DFT results

Task: estimate the r2SCAN result for Sr$_2$ZnSiS$_5$ (space group Pbca).
Answer: ΔH$_f$ -1.6 eV atom⁻¹

Task: estimate the r2SCAN result for YNiZn4 (space group Cmmm).
Answer: ΔH$_f$ -0.4 eV atom⁻¹

Task: estimate the r2SCAN result for Co1 Mn2 Y1 (space group Cmcm).
Answer: ΔH$_f$ -0.1 eV atom⁻¹

Q: What does r2SCAN+rVV10 give for Tl$_2$Cd$_3$Te$_4$ (thallium cadmium telluride) (space group C2/c)?
A: The ΔH$_f$ is -0.4 eV atom⁻¹.

Q: What does r2SCAN give for zinc-blende BeS (space group F-43m)?
A: The ΔH$_f$ is -1.2 eV atom⁻¹.
Measurements on BeS (F-43m) find a formation enthalpy of -233 kJ/mol (298 K, thermochemical tables).

Q: What does r2SCAN+rVV10 give for Y$_2$TaTe$_5$ (yttrium tantalum telluride) (space group P$\bar{1}$)?
A: The ΔH$_f$ is -1.2 eV atom⁻¹.

Q: What does r2SCAN+rVV10 give for 1T-Sc$_2$CCl$_2$?
A: The ΔH$_f$ is -1.9 eV atom⁻¹.

Q: What does r2SCAN give for PbSb2Te4 (space group C2/m) (no spin)?
A: The ΔH$_f$ is -0.2 eV atom⁻¹.

Task: estimate the r2SCAN result for WFe$_5$Si (tungsten iron silicide) (space group Amm2).
Answer: ΔH$_f$ 0.0 eV atom⁻¹

Task: estimate the r2SCAN+rVV10 result for AuInMoS4 (space group P-4m2).
Answer: ΔH$_f$ -0.5 eV atom⁻¹

Q: What does r2SCAN+rVV10 give for KAlSiAs$_2$ (space group P6$_3$mc)?
A: The ΔH$_f$ is -0.5 eV atom⁻¹.

Q: What does r2SCAN give for Hf$_6$Ge (hafnium germanide) (space group C2/m)?
A: The ΔH$_f$ is -0.2 eV atom⁻¹.

Task: estimate the r2SCAN+rVV10 result for carbon monoxide (CO) (space group P2$_1$3).
Answer: ΔH$_f$ -0.4 eV atom⁻¹

Task: estimate the r2SCAN result for CdBe2O3 (space group Pca21).
Answer: ΔH$_f$ -2.4 eV atom⁻¹

Task: estimate the revTPSS result for YCo$_3$ intermetallic (space group R$\bar{3}$m).
Answer: ΔH$_f$ -0.1 eV atom⁻¹

Task: estimate the r2SCAN result for Ti$_2$Nb$_3$C (titanium niobium carbide) (space group P$\bar{1}$).
Answer: ΔH$_f$ -0.3 eV atom⁻¹

Task: estimate the r2SCAN+rVV10 result for SnSiO4 (space group P21).
Answer: ΔH$_f$ -2.4 eV atom⁻¹

Q: What does r2SCAN+rVV10 give for tetradymite-type Sb$_2$Te$_2$Se?
A: The ΔH$_f$ is -0.2 eV atom⁻¹.

Q: What does r2SCAN+rVV10 give for NaPd2Pb (space group Fm-3m)?
A: The ΔH$_f$ is -0.3 eV atom⁻¹.

Task: estimate the r2SCAN+rVV10 result for CoMnSe$_3$ (cobalt manganese selenide) (space group Pmn2$_1$).
Answer: ΔH$_f$ -0.5 eV atom⁻¹

Q: What does r2SCAN give for trihafnium tetranitride (Hf$_3$N$_4$) (space group Pnma)?
A: The ΔH$_f$ is -1.9 eV atom⁻¹.

Q: What does r2SCAN give for Ba4Mn2Ta2O11F (space group P42/mmc)?
A: The ΔH$_f$ is -3.1 eV atom⁻¹.

Q: What does r2SCAN+rVV10 give for SnMo$_2$Se$_5$ (tin molybdenum selenide) (space group P2$_1$/m)?
A: The ΔH$_f$ is -0.5 eV atom⁻¹.

Task: estimate the r2SCAN result for Ti$_2$MoFe$_6$ intermetallic (space group P6$_3$/mmc).
Answer: ΔH$_f$ -0.1 eV atom⁻¹